DFT results

Task: estimate the LDA result for LaB₅C (space group P4mm, tetragonal) (remark: doubtful: it includes the strain energy of another functional's geometry).
Answer: formation energy -0.34 eV per atom

Task: estimate the PBE result for Sr₂PtPd₃As₄ (space group Cm, monoclinic) (ε_biax = -2.4% in the (001) plane).
Answer: longest distance from Pt to its first shell of neighbours 2.729 Å and strain normal to the (001) plane 2.458 %

Task: estimate the LDA result for cubic antiperovskite K₃OCl (remark: without LO-TO splitting).
Answer: highest zone-center phonon 299 cm⁻¹

Q: What does HSE03 give for Sr2ZrTiO6 (space group Pmm2)?
A: The theoretical band gap is 3.84 eV.

In experiments on unstrained KNi2Se2 (I4/mmm), the band gap is 0 eV (metallic, no gap).
Task: estimate the PBE result for KNi₂Se₂ (space group I4/mmm, tetragonal) (ε_biax = +0.8% in the (001) plane).
Answer: theoretical band gap 0.00 eV

Task: estimate the PBEsol result for an atomically thin sheet of GeSb₂Se₂Te₂.
Answer: theoretical smallest direct gap 0.777 eV

Q: What does r²SCAN give for ZnGeN₂ (space group R3̄m, rhombohedral) (ε_biax = +1% in the (101̄0) plane) (remark: doubtful)?
A: The hole mass (harmonic mean over directions) is 0.619 m_e.

Q: What does revPBE give for YNbO₄ (space group P4̄m2, tetragonal) (remark: doubtful)?
A: The electron effective mass is 0.65 electron masses.

Measurements on Ag (Fm-3m) find a bulk modulus of 103.6 GPa (fcc, 298 K).
Task: estimate the r²SCAN result for Ag.
Answer: bulk modulus 103 GPa

Q: What does MACE-MPA-0 (machine-learned potential) give for ordered Mg₀.₅Zn₀.₅O (space group R3̄m, rhombohedral) (ε_biax = -1.5% in the (0001) plane)?
A: The volume is 9.7 Å³ per atom.

Q: What does PBE+D3(BJ) give for ordered Hf₀.₅Zr₀.₅GeO₄ (space group Pmm2, orthorhombic)?
A: The longest distance from Ge to its first shell of neighbours is 1.936 Å.

Q: What does HSE06 give for PbAl₂TiO₆ (space group R32, rhombohedral) (under 6 GPa)?
A: The theoretical smallest direct gap is 2.005 eV.

Task: estimate the PET-MAD-S 1.6+D3(BJ) (machine-learned potential) result for Na₃H₆TaO₇ (space group R3, rhombohedral) (ε_biax = +0.8% in the (0001) plane).
Answer: energy relative to the unstrained cell 0.315 meV/atom and mean in-plane stress, positive in tension 0.651 GPa

As measured, unstrained MgS (Fm-3m) has a density of 2.66 g/cm³ (calculated from X-ray cell).
Task: estimate the PBEsol result for MgS (space group P6₃mc, hexagonal) (ε_biax = +1.5% in the (0001) plane).
Answer: lattice constant a 4.061 Å, lattice constant c 25.66 Å, density 2.043 g/cm³, mean distance to the nearest neighbour 2.452 Å, shortest distance from Mg to its first shell of neighbours 2.444 Å and longest distance from Mg to its first shell of neighbours 2.465 Å

Q: What does PBE give for ordered KTa₀.₅Nb₀.₅O₃ (space group P4/mmm, tetragonal) (remark: doubtful: it includes the strain energy of another functional's geometry)?
A: The formation energy is -2.56 eV per atom.

Task: estimate the MACE-MPA-0 (machine-learned potential) result for TaW (space group Cmm2, orthorhombic).
Answer: volume 17.1 Å³ per atom

Task: estimate the GW (G0W0 from PBE) result for ScF₃ (space group Fm3̄m, cubic).
Answer: theoretical smallest direct gap 6.588 eV

Q: What does GFN1-xTB (tight binding) give for CuAu-type In₀.₅Ga₀.₅P?
A: The volume is 24.1 Å³ per atom.

As measured, unstrained Sb2Te3 (R-3m) has a = 4.271, c = 30.459 Å (single crystal, single-crystal XRD) and a density of 6.44 g/cm³ (298 K).
Task: estimate the PBE+D3(BJ) result for Sb2Te3 (space group R-3m) (-3% biaxial strain in the (0001) plane).
Answer: lattice constant a 4.144 Å, lattice constant c 30.83 Å, density 6.806 g/cm³, mean distance to the nearest neighbour 3.010 Å, shortest distance from Sb to its first shell of neighbours 2.981 Å and longest distance from Sb to its first shell of neighbours 3.128 Å

Q: What does AM05 give for Sr2ZrSnO6 (space group P4/m) (+2% biaxial strain in the (001) plane, other dimensions held)?
A: The hole mass (harmonic mean over directions) is 1.171 m_e.

Task: estimate the LAK result for SrPSe₃ (space group P2₁/c, monoclinic) (ε_biax = -1.5% in the (001) plane).
Answer: theoretical band gap 2.78 eV

Task: estimate the r²SCAN result for Au₃Ag₃Bi₂ (space group Pmm2, orthorhombic).
Answer: density of states within about 0.2 eV of the Fermi level 0.329 states/eV per atom

Q: What does CHGNet 0.3.0 (machine-learned potential) give for TiPtSi (space group F4̄3m, cubic) (+0.5% [001] uniaxial strain)?
A: The volume is 17.0 Å³ per atom.

Task: estimate the GFN1-xTB (tight binding) result for SnSi3Ge4 (space group R3m).
Answer: volume 24.2 Å³ per atom